Simulation summary

When Al7Pt3MoW (space group No. 149) ((11-20) plane strained biaxially by -4.5%) is calculated with DFT (PBE), the DOS near EF (about ±0.4 eV) is 0.439 states/eV per atom, the strain energy Es is 54.64 meV per atom and the mean in-plane normal stress in the tension-positive convention is -13.43 GPa.
When a 2D slab of BiLiCl4 is calculated with RPBE+D3, the electron affinity (EA) is 4.51 eV.
We ran optB88-vdW on AlB3N4 (space group No. 25) (under 4 GPa) and found that its conduction-band effective mass is 0.69 m₀.
We ran r2SCAN meta-GGA on ZrSi (space group No. 216) (remark: doubtful: it includes the strain energy of another functional's geometry) and found that its total energy with respect to the Pnma structure is 1304 meV per atom.
As measured, SnO2 (P42/mnm) has a band gap of 3.7 eV (n-type). We ran r2SCAN meta-GGA on rutile SnO2 (space group P42/mnm) (+2% uniaxial strain along [001], other dimensions held) and found that its computed Eg is 1.29 eV.
We ran PET-OMAD-S (machine-learned potential) on ordered GaTe0.75S0.25 (space group No. 65) (remark: without LO-TO splitting) and found that its maximum zone-center phonon frequency (no LO-TO splitting) is 331 cm⁻¹.
We ran HSEsol on Hg2PbSSe2 (space group No. 164) and found that its computed Eg is 0.00 eV.
When ordered Sn0.75Si0.25O2 (space group No. 5) (in the unit cell of SiGe3O8) is calculated with DFT (PBEsol) (remark: doubtful), the directionally averaged hole effective mass (harmonic mean) is 2.768 m₀.
When NbSTe (space group No. 187) is calculated with PBE+D3(BJ), the average volume per atom is 21.4 A^3/atom.
We ran DFT (PBEsol) on Ti2SnPb3O9 (space group No. 8) and found that its average distance from the Sn site to its 6 nearest neighbors is 2.065 angstrom.
When AlInSbAs (space group No. 25) is calculated with HSE06 hybrid DFT, the computed direct band gap is 0.730 eV.
When ferroelectric orthorhombic ZrO2 (+0.8% uniaxial deformation along [001]) is calculated with MACE-MPA-0 (machine-learned potential), the strain energy Es is 0.752 meV per atom and the uniaxial stress (tension positive) is 2.548 GPa.
We ran DFT (PBEsol) on RhKRbF6 (space group No. 216) and found that its enthalpy of formation is -2.18 eV per atom.
When MnAuNiIn (space group P4/nmm) is calculated with PET-OMat-S (machine-learned potential), the energy difference ΔE with respect to the F-43m ordered configuration is 9.188 meV per atom.
When CsGeI3 (space group No. 127) is calculated with LAK, the conduction-band effective mass is 0.10 m₀.
We ran DFT-LDA on InSc6BiN8 (space group No. 12) and found that its enthalpy of formation is -1.62 eV per atom.
We ran PBE+U on Zn2Fe4K2O7 (space group No. 136) and found that its enthalpy of formation is -1.55 eV per atom.
We ran r2SCAN meta-GGA on Sn2Ge3Pb3 (space group P3m1) and found that its average volume per atom is 32.8 A^3/atom.
Experimentally, Hf (P63/mmc) has a volume of 22.38 Å³/atom (diffraction). When Hf (space group No. 72) is calculated with r2SCAN meta-GGA, the average volume per atom is 22.4 A^3/atom.
Measurements on CaC2 (P-1) find a volume of 16.32 Å³/atom (diffraction). We ran PET-MAD-S 1.6 (machine-learned potential) on CaC2-III (space group C2/m) and found that its average volume per atom is 16.5 A^3/atom.
When MgCd2STe2 (space group Imm2) (+3% biaxial strain in the (100) plane) is calculated with HSE06@PBE, the computed Eg is 1.20 eV.
When SrMo2Cr2O9 (space group I4/mmm) is calculated with PBE+U, the net magnetic moment μ is 0.56 μB per atom.
When NbSiC2 (space group No. 156) (P3m1-type order, 38% pairs of dissimilar atoms) is calculated with PET-MAD-S 1.6 (machine-learned potential), the bulk modulus B is 197 GPa.
We ran PET-MAD-S 1.6+D3(BJ) (machine-learned potential) on GaInCu2Te4 (space group No. 82) (-1.5% uniaxial deformation along [001]) and found that its average volume per atom is 28.2 A^3/atom.